* CaFeSi2O6 (space group C2/c, No. 15): r2SCAN+D3, Reuss's bound, as under hydrostatic pressure incompressibility 119 GPa; vs lab value: bulk modulus = 120 GPa (hedenbergite, single crystal, 298 K, adiabatic)
* CsCl-type TmZn: BLYP incompressibility 60 GPa; vs lab value: bulk modulus = 70.7 GPa (300 K)
* Pt: MS2 incompressibility 297 GPa; vs lab value: bulk modulus = 280 GPa (isothermal)
* rutile MnF2: DFT-HSE06 incompressibility 91 GPa; vs lab value: bulk modulus = 88 GPa
* åkermanite (Ca2MgSi2O7): r2SCAN0 incompressibility 101 GPa; vs lab value: bulk modulus = 93.5 GPa (powder, synchrotron X-ray diffraction)
* AlSb: BLYP incompressibility 42 GPa; vs lab value: bulk modulus = 58.1 GPa
* NaClO3 (space group P213): HSE06+D3 incompressibility 32 GPa; vs lab value: bulk modulus = 25.89 GPa (cubic, 298 K, adiabatic, from single-crystal constants, resonance)
* galenobismutite (PbBi2S4): rVV10 incompressibility 47 GPa; vs lab value: bulk modulus = 43.9 GPa (galenobismutite, single crystal, single-crystal X-ray diffraction)
* Ta4AlC3 (space group P6_3/mmc, No. 194): OFR2 incompressibility 250 GPa; vs lab value: bulk modulus = 261 GPa (high-pressure X-ray diffraction)
* delta-MoN (space group P6_3mc, No. 186): OFR2 incompressibility 348 GPa; vs lab value: bulk modulus = 335 GPa (hexagonal delta, powder, synchrotron XRD in diamond-anvil cell)
* C15 CaAl2 (space group Fd-3m, No. 227): r2SCAN, Reuss's bound at 300 K incompressibility 57 GPa; vs lab value: bulk modulus = 47 GPa
* CoBr2 (space group P-3m1, No. 164): r2SCANh, Reuss's bound, as under hydrostatic pressure incompressibility 11 GPa; vs lab value: bulk modulus = 24.9 GPa
* α-BeH2 (space group Ibam): revPBE, Reuss's bound, as under hydrostatic pressure incompressibility 17 GPa
* orthorhombic CaGeO3 perovskite: r2SCANh incompressibility 209 GPa; vs lab value: bulk modulus = 198 GPa (perovskite)
* zinc-blende ZnS (space group F-43m), on the r2SCAN structure: RPA incompressibility 79 GPa; vs lab value: bulk modulus = 77.6 GPa (zincblende)
* rutile GeO2: r2SCAN+D4 incompressibility 258 GPa; vs lab value: bulk modulus = 250 GPa (rutile type)
* wolframite InTaO4 (space group P2/c): RPBE incompressibility 156 GPa; vs lab value: bulk modulus = 179 GPa (powder, X-ray diffraction under pressure)
* zinc-blende BeTe: vdW-DF-cx incompressibility 58 GPa; vs lab value: bulk modulus = 66.8 GPa
* BaFeSi4O10 (space group P4/ncc): B3LYP incompressibility 85 GPa; vs lab value: bulk modulus = 62 GPa (gillespite I (tetragonal), single crystal, isothermal, static compression)
* 1T-VSe2 (space group P-3m1): rev-vdW-DF2 incompressibility 41 GPa; vs lab value: bulk modulus = 46.5 GPa (1T trigonal, 300 K, high-pressure powder x-ray diffraction)
* goslarite (ZnSO4·7H2O): revPBE+D3 incompressibility 27 GPa
* NaBrO3 (space group P2_13, No. 198): HSEsol incompressibility 31 GPa; vs lab value: bulk modulus = 30.8 GPa (298 K, adiabatic)
* B2 MgAg: LAK incompressibility 58 GPa; vs lab value: bulk modulus = 65.5 GPa (beta', single crystal, 300 K, from single-crystal elastic constants)
* NdB6 (space group Pm-3m, No. 221): vdW-DF-cx incompressibility 177 GPa; vs lab value: bulk modulus = 205 GPa (single crystal, 200 K, ultrasonic)